- Rb2AgCeCl6 in Fm-3m: r2SCAN+rVV10 (remark: the magnetic order is undecided) magnetic moment 0.10 μB per atom
- CaSb2O6 in P63/mcm: DFT-r2SCAN volume 13.6 Å³ per atom; vs expt.: CaSb2O6 (P-31m): volume = 13.27 Å³/atom (294 K, diffraction)
- PbHf2N3 in P-3m1: r2SCAN+rVV10 calculated band gap 0.00 eV
- Zn2GeMo2O8 in P6_3cm: r2SCAN with independent particles and HSE06's gap electronic permittivity by independent particles 5.68, Abbe number 12.1, spread of the onset of absorption between polarisations 0.14 eV, limiting solar efficiency of a film 500 nm thick 3.8 %, absorption coefficient at 589 nm 0.00 per μm
- Ba3Si2O4Te3 in R3m: an independent-particle absorption spectrum (r2SCAN, shifted to HSE06's gap) birefringence at 589 nm 0.125, refractive index at 589 nm 2.27, calculated height of the onset of absorption above the band gap 0.75 eV
- cubic perovskite BaNbO3: DFT-PBEsol volume 13.5 Å³ per atom; vs expt.: volume = 13.18 Å³/atom (diffraction)
- CaHg2B6O12 in C2: HSE06, of the electrons alone, at long wavelengths refractive index 1.665, birefringence 0.228
- MoP4 in C2/c: DFT-r2SCAN magnetic moment 0.00 μB per atom
- Rb6Cd8O11 in P2_1/c: DFT-HSE06 calculated least direct gap 2.03 eV
- LiCdGaF6 in P-31c: DFT-PBE density 4.49 g/cm³, energy above competing phases -25 meV/atom, cohesive energy 3.90 eV/atom
- Sn2(BF4)Cl3 in P31m: r2SCAN+rVV10 volume 18.6 Å³ per atom
- Mg2Sb in P-3m1: r2SCAN+rVV10, averaged at 300 K mean hole mass 0.25 mₑ